First-principles data

formula, symmetry, system, theory, remark, ω_max(Γ) [cm^-1], experimental value
In3Ga3P4Sb2, P3m1, +3% shear strain between [11-20] and [1-100], PET-OMat-S (machine-learned potential), without LO-TO splitting, 336, -
InB4NAs4, R3m, -2.4% biaxial strain in the (10-10) plane, r2SCAN, without LO-TO splitting, 991, -
C7Si6Sn, No. 119, -, r2SCAN, without LO-TO splitting, 926, -
GeMoTi, No. 139, -, MACE-MPA-0 (machine-learned potential), without LO-TO splitting, 244, -
O2S2Sb4SeTe, No. 8, uniaxially strained by +2% along [010], rVV10, without LO-TO splitting, 534, -
Pd5PtTa4, No. 65, -, r2SCAN, without LO-TO splitting, 202, -
Cd3S8Zn5, No. 156, -, r2SCAN, without LO-TO splitting, 344, -
N2STi2, No. 139, at the lattice parameters of Hf2N2S, HSE06, without LO-TO splitting, 505, -
cubic perovskite FeO3Sr, -, uniaxially strained by +4.5% along [001], HISS, without LO-TO splitting, 565, "unstrained FeO3Sr (cubic perovskite, Pm-3m): highest zone-centre phonon = 559 cm⁻¹ (300 K, far-infrared ellipsometry)"
S5Te3Ti4, No. 156, "+2.4% strain along [11-20], no Poisson relaxation", r2SCAN+D3(BJ), without LO-TO splitting, 360, -
YNiB2, Amm2, at 4 GPa, r2SCAN, without LO-TO splitting, 1043, -
ScAlO3, R-3c, -, r2SCAN, without LO-TO splitting, 771, -